DFT results

compound  symmetry  case  theory  remark  result  experiment
C15 ScAl2  Fd-3m  at 10 GPa  PET-OMAD-S (machine-learned potential)  -  volume 16.1 Å³/atom  -
YAg2P2  I4/mmm  -  DFT (PBE)  -  lowest optical phonon at the zone centre (negative if imaginary) 41.00 cm⁻¹  -
InScO3  C2/m  -  DFT (PBE)  -  hole mass (harmonic mean over directions) 2.674 m_e  -
B2 CoAl  -  on the lattice of CoFe  DFT (r2SCAN)  -  calculated band gap 0.00 eV  unstrained CoAl (Pm-3m): band gap = 0 eV (metallic, no gap)
Pt-Ni-Cu compound PtNiCu2  No. 166  -  DFT (PBE)  doubtful: it includes the strain energy of another functional's geometry  energy of formation 0.00 eV/atom  -
Cd2TiGeO6  No. 146  -1% biaxial strain in the (0001) plane  SevenNet-0 (machine-learned potential)  -  volume 12.0 Å³/atom  -
La2FeGaO6  R-3  -  DFT (PBEsol)  doubtful  hole mass (harmonic mean over directions) 1.125 m_e  -
Hf2TiC2N  No. 156  -  DFT (PBE)  -  density 10.60 g/cm³; mean distance to the nearest neighbour 2.238 Å; lattice constant a 3.203 Å; lattice constant c 7.813 Å; mean distance from the Ti site to its 6 nearest neighbours 2.217 Å  -
PdIn4  C2/m  -  PET-OMat-S (machine-learned potential)  -  lowest optical phonon at the zone centre (negative if imaginary) 13.49 cm⁻¹  -
InAlO3 (indium aluminum oxide)  No. 160  +1.6% uniaxial strain along [0001]  DFT (LDA)  -  volume 10.8 Å³/atom  -
Mn-Fe-Ni compound MnFeNi6  No. 123  +1% biaxial strain in the (001) plane, other dimensions held  MEAM (force field)  -  energy relative to the unstrained cell 2.723 meV/atom; mean in-plane stress, positive in tension 3.778 GPa  -
ZrNb2MoN4 (zirconium niobium molybdenum nitride)  No. 156  on the lattice of ZrW2MoN4  DFT (LDA)  -  calculated band gap 0.00 eV  -
ordered Ga0.2Al0.8P  No. 44  -  SCAN  -  hole mass (harmonic mean over directions) 0.335 m_e  -
Te  No. 221  +1.12% shear strain between [100] and [001]  DFT (r2SCAN)  -  density of states within about 0.2 eV of the Fermi level 0.544 states/eV per atom; mean Fermi velocity 16.11 10⁵ m/s; energy relative to the unstrained cell 0.029 meV/atom; shear stress 0.037 GPa  -
ScInSiGeO7  No. 1  -  GLLB-SC  -  calculated smallest direct gap 6.160 eV  -
K3Sb  P63/mmc  -  GW (G₀W₀@PBE)  -  calculated band gap 0.75 eV  band gap = 1.1 eV (hexagonal, Na3As type, n-type)
Cd6ZnS7 (cadmium zinc sulfide)  No. 119  -  DFT (PBE)  -  calculated band gap 1.51 eV  -
half-Heusler LuPtBi  -  -  PET-OMat-S (machine-learned potential)  -  longitudinal speed of sound in a polycrystal 3.433 km/s; transverse speed of sound in a polycrystal 1.834 km/s; elastic Debye temperature 209.5 K  Debye temperature = 190 K (cubic half-Heusler, calorimetric, specific heat)
Cd3Hg2ZnTe6 (cadmium mercury zinc telluride)  No. 156  -  DFT (PBEsol)  -  volume 33.2 Å³/atom  -
ordered Zr0.25Ti0.75O2  No. 12  +2% biaxial strain in the (001) plane  DFT (LDA)  -  calculated band gap 1.89 eV  -
Mg3Cd2Zn3O8  P3m1  -3% uniaxial strain along [1-100]  PBE+D3  -  hole mass (harmonic mean over directions) 0.777 m_e  -
TaTiMo2Se8 (tantalum titanium molybdenum selenide)  -  isolated sheet  DFT (PBE)  -  work function 5.45 eV  -
L12 TaIr3  No. 221  -  DFT (PBEsol)  -  energy of formation -0.69 eV/atom  -
CuO (copper oxide)  No. 64  +2.4% biaxial strain in the (001) plane  rev-vdW-DF2  -  density of states within about 0.2 eV of the Fermi level 0.757 states/eV per atom; energy relative to the unstrained cell 6.236 meV/atom; mean in-plane stress, positive in tension 3.887 GPa  -